Computed values

Experimentally, KTlCl4 (I41/a) has a volume of 30.33 Å³/atom (diffraction). According to HSE06, KTlCl4 (I41/a) has a volume of 32.2 Å³ per atom.
At the PBEsol level, a neutral vacant silver site (4-fold site) in tetragonal Al4GaAg3Sr2 (P-4m2) (30-atom cell) shows a density of states within about 0.4 eV of the Fermi level of 0.471 states/eV per atom.
According to PBEsol, a (001)-oriented surface of tetragonal Mg4Ca3 (I4/mmm) (14.7 Å film) (remark: doubtful) has a density of states within about 0.2 eV of the Fermi level of 0.621 states/eV per atom.
At the MACE-MPA-0 (machine-learned potential) level, trigonal IrCuK2H6 (P-3m1) shows a shear modulus (Hill average) of 12.15 GPa, a Young's modulus (Hill average) of 31.60 GPa, an elastic constant C11 of 38.25 GPa, an elastic constant C12 of 14.87 GPa, an elastic constant C13 of 2.06 GPa and an elastic constant C33 of 151.9 GPa.
According to PET-OMat-S (machine-learned potential), hexagonal FeMn3Hf2 (P63/mmc) has a volume of 13.8 Å³ per atom.
According to HSE06, a (100)-oriented surface of tetragonal Al2Pt2Ba (P4/nmm) (6.6 Å film) (remark: doubtful) has a density of states within about 0.2 eV of the Fermi level of 0.296 states/eV per atom.
According to HSE06, a (010)-oriented surface of M-fergusonite NbLuO4 (16.2 Å film) has a mean distance to the nearest neighbour of 1.921 Å, a distance between the film's outermost nuclei of 15.49 Å and a shortest distance between two atoms of 1.828 Å.
According to r2SCAN, a film, in (010) orientation, of Ni2VGe (about 8 Å thick (on the ordered crystal's own axes)) has a density of states within about 0.2 eV of the Fermi level of 0.724 states/eV per atom.
At the HSE06 level, As substituting for Si in ScCu2Si (Cmcm) (1 in 8) (remark: doubtful: it includes the strain energy of another functional's geometry) shows a substitution energy of -0.68 eV.
At the HSE06 level, a neutral aluminum-on-nickel antisite in tetragonal Al4Cu2Ni (I4/mmm) (28-atom cell, from the pure elements) (remark: doubtful: it includes the strain energy of another functional's geometry) shows a defect formation energy of 2.69 eV.
At the HSE12s level, the (110) surface of WNi3Zn2 (P4/mmm) (5.6 Å film) shows a computed band gap of 0.00 eV.
According to HSE06, orthorhombic CoPS (Pmn21) (remark: doubtful: it includes the strain energy of another functional's geometry) has an energy of formation of -0.61 eV per atom.
At the r2SCAN+rVV10 level, the (11-20) surface of NiCo2Ge2 (P-6m2) (5.8 Å film) (remark: not the ground state) shows a work function of 4.92 eV.
At the r2SCAN level, neutral interstitial rubidium in tetragonal TlRbClBr (P4/mmm) (32-atom cell, from the pure elements) shows a defect formation energy of 0.37 eV.
At the MACE-MPA-0 (machine-learned potential) level, the (100) surface of FeRh2Ge (I4/mmm) (4.0 Å film) shows a surface energy of 1.58 J/m².
According to r2SCAN+rVV10, a neutral vacant hydrogen site in cubic CoBaKH6 (F-43m) (36-atom cell) has a net spin moment of the cell of 1 μB and a largest spin moment on one atom of 0.588 μB.
According to PBEsol, monoclinic Pd3RuSi2Ge2 (Pm) has a density of states within about 0.4 eV of the Fermi level of 0.297 states/eV per atom and an energy of mixing from RuPd3Ge4 and RuPd3Si4 in the Pm structure of 22.05 meV/atom.
According to rev-vdW-DF2, hexagonal ordered ZnW0.5Mo0.5N2 (P-6m2) (remark: doubtful: the gap is so narrow that the bands may be inverted) has a mean electron mass of 0.48 electron masses.
According to rev-vdW-DF2, Sb substituting for Ta (13-fold site) in Ta2Se (P4/nmm) (25% Sb) (remark: doubtful: the average over energy may be far from the value at the Fermi level itself, and can even change the other way) has a density of states within about 0.4 eV of the Fermi level of 0.572 states/eV per atom.
According to LAK, a neutral yttrium-on-palladium antisite (next to 8 Pd and 4 Y) in tetragonal Pd6YLa (P4/mmm) (32-atom cell) has a density of states within about 0.4 eV of the Fermi level of 0.240 states/eV per atom.
At the r2SCAN level, a neutral vacant antimony site in orthorhombic AuCs2Sb (Cmcm) (32-atom cell, from the pure elements) shows a defect formation energy of 2.94 eV.
At the r2SCAN level, monoclinic SnBePAs (Cc) shows a lattice constant a of 7.793 Å, a lattice constant b of 7.793 Å and a lattice constant c of 6.755 Å.
According to r2SCAN, tetragonal SnGa4Sb2Te (I-42m) has a lattice constant a of 6.170 Å and a lattice constant c of 12.35 Å.
According to PET-OMAD-S (machine-learned potential), a neutral germanium-on-hafnium antisite in monoclinic Na2GeHfSe4 (P2/m) (32-atom cell, from the pure elements) has a defect formation energy of 3.46 eV.